C6H4N10S2Zn (C2/c): calculated and measured properties

Volume. Calculations give 12.51 Å³/atom with r2SCAN+rVV10. Experiment gives 13.01 Å³/atom (173 K, diffraction).